DFT results

Q: What does PBE give for orthorhombic Nb$_2$VSi$_6$ (niobium vanadium silicide) [C222, No. 21] (remark: doubtful: it includes the strain energy of another functional's geometry)?
A: The enthalpy of formation is -0.5 eV/atom.

Q: What does PBE give for rhombohedral distrontium nitride (Sr$_2$N) [R-3m, No. 166]?
A: The enthalpy of formation is -0.6 eV/atom.

Measurements on MgTiO3 (R-3) find a formation enthalpy of -1570 kJ/mol (298 K, Kubaschewski's thermochemical tables).
Q: What does PW91 give for rhombohedral magnesium titanium trioxide (MgTiO$_3$) [R3m, No. 160] (remark: doubtful: it includes the strain energy of another functional's geometry)?
A: The enthalpy of formation is -2.7 eV/atom.

Task: estimate the PBE result for CdHgBe3Se5 [Imm2].
Answer: enthalpy of formation -0.6 eV/atom

Task: estimate the PBEsol result for tetragonal Hg$_2$ZnTe$_3$ (mercury zinc telluride) [I-4m2, No. 119].
Answer: enthalpy of formation -0.2 eV/atom

Task: estimate the LDA result for YAuS2O8 [Amm2].
Answer: enthalpy of formation -1.9 eV/atom

Q: What does SevenNet-0 (machine-learned potential) give for Zn3GaAlO6 [R3m]?
A: The enthalpy of formation is -1.8 eV/atom.

Q: What does PET-OMat-S (machine-learned potential) give for hexagonal tin monophosphide (SnP) [P6$_3$/mmc, No. 194] (optimized from the NiAs prototype)?
A: The enthalpy of formation is 0.1 eV/atom.